N12-SX gives a (0001) slab of cesium hexachlorocerate(IV) (space group P-3m1) (12.0 Å thick film) a calculated smallest direct gap of 4.063 eV. HSE06 gives SnGeTe2 (space group Pmc21) a calculated smallest direct gap of 0.853 eV. optB86b-vdW gives a sheet of TiSnPtS6 (space group Cm) (2 layers) a calculated smallest direct gap of 0.833 eV. HSE06+D3 gives a nanosheet of Br$_2$FKSn (space group P2$_1$/m, No. 11) (2 ML) a calculated smallest direct gap of 3.966 eV. HSE06+D3 predicts that a sheet of RhPCl2 (space group P3m1) (1 layer) has a calculated smallest direct gap of 3.644 eV. HSE06 predicts that a (100)-oriented film of O$_4$SrTe (roughly 8 angstroms thick) has a calculated smallest direct gap of 2.991 eV. In the lab, SnTe (ferroelectric distorted rock salt, 1 unit cell thick, Fm-3m) shows a band gap of 1.5 eV (few layers, film, 0.63 nm, (001) face, 4.7 K, scanning tunneling spectroscopy). HSE06 gives a nanosheet of SnTe (space group Pnma, No. 62) (2 ML) a calculated smallest direct gap of 0.771 eV. WC gives Li$_2$O$_3$Ti (space group C2/c, No. 15) a calculated smallest direct gap of 2.465 eV. HISS gives a (010)-oriented surface of AlBInSb$_3$ (space group Imm2, No. 44) (thickness t = 4.2 Å) a calculated smallest direct gap of 1.247 eV. PBEsol+D3(BJ) predicts that Cd$_4$MgSe$_2$Te$_3$ (space group Cm, No. 8) has a calculated smallest direct gap of 0.759 eV. TM predicts that a (11$\bar{2}$0)-oriented surface of Al$_2$As$_5$BIn$_2$ (space group R3m, No. 160) (thickness t = 8.0 Å) has a calculated smallest direct gap of 1.207 eV. HISS+SOC gives the (001) surface of PBr5 (space group Pbcm) (8.4 Å film) a calculated smallest direct gap of 2.886 eV. r²SCAN+D3(BJ) gives O$_2$RbSc (space group I$\bar{4}$2d, No. 122) a calculated smallest direct gap of 4.287 eV. MS1 predicts that Ga3TeSeS (space group Cm) has a calculated smallest direct gap of 1.357 eV. HSE06 gives a (11$\bar{2}$0)-oriented surface of CuLuO$_2$ (space group R$\bar{3}$m, No. 166) (thickness t = 3.4 Å) a calculated smallest direct gap of 3.538 eV. sX-LDA predicts that Li$_2$O$_4$W-IV (space group C2/c, No. 15) has a calculated smallest direct gap of 5.042 eV. In the lab, bulk LaOPZn (P4/nmm) shows a band gap of 1.5 eV (approximate). HSEsol+SOC predicts that a (101)-oriented surface of LaOPZn (space group P4/nmm, No. 129) (thickness t = 7.3 Å) has a calculated smallest direct gap of 1.940 eV. HISS+SOC gives LiPdScSn (space group F$\bar{4}$3m, No. 216) a calculated smallest direct gap of 1.133 eV and a hole mass (harmonic mean over directions) of 0.253 m_e. PBEsol gives a (001)-oriented surface of F$_4$Zr (space group P2$_1$/c, No. 14) (thickness t = 11.5 Å) a calculated smallest direct gap of 4.922 eV. HISS+SOC predicts that a (010)-oriented surface of AlAs$_2$Ga$_3$N$_2$ (space group Cm, No. 8) (thickness t = 5.3 Å) has a calculated smallest direct gap of 1.964 eV. evGW0@r²SCAN predicts that TeO3 (space group C2/m) has a calculated smallest direct gap of 5.684 eV. HSE06 gives matlockite-type BaFI a calculated smallest direct gap of 4.910 eV. r²SCAN predicts that CF$_2$Y$_2$ (space group P$\bar{3}$m1, No. 164) has a calculated smallest direct gap of 1.593 eV. LDA gives the (100) surface of CsNa2H3 (space group Immm) (8.2 Å film) a calculated smallest direct gap of 2.342 eV. r²SCAN gives the (001) surface of SnN2 (space group Pa-3) (12.7 Å film) a calculated smallest direct gap of 0.960 eV. r²SCAN predicts that the (010) surface of Mg2Cd2STe3 (space group Cm) (4.4 Å film) has a calculated smallest direct gap of 2.950 eV. r²SCAN+D4 gives a nanosheet of Sb$_2$Te$_3$ (space group P$\bar{3}$m1, No. 164) (1L nanosheet) a calculated smallest direct gap of 0.952 eV. HSE06 gives a (11$\bar{2}$0)-oriented surface of Cd$_2$P$_2$Ra (space group P$\bar{3}$m1, No. 164) (thickness t = 8.8 Å) a calculated smallest direct gap of 1.195 eV. optB88-vdW gives a (010)-oriented surface of CdSe$_2$Te$_3$Zn$_4$ (space group Cm, No. 8) (thickness t = 4.2 Å) a calculated smallest direct gap of 2.180 eV. r²SCAN gives Al$_2$AsBP$_2$ (space group I$\bar{4}$m2, No. 119) a calculated smallest direct gap of 1.131 eV. HSE06 predicts that a (010)-oriented surface of CsF$_6$LaRb$_2$ (space group C2/m, No. 12) (thickness t = 10.5 Å) has a calculated smallest direct gap of 6.695 eV. HSEsol gives a (110)-oriented surface of BiLaNi (space group F$\bar{4}$3m, No. 216) (thickness t = 4.7 Å) a calculated smallest direct gap of 1.035 eV.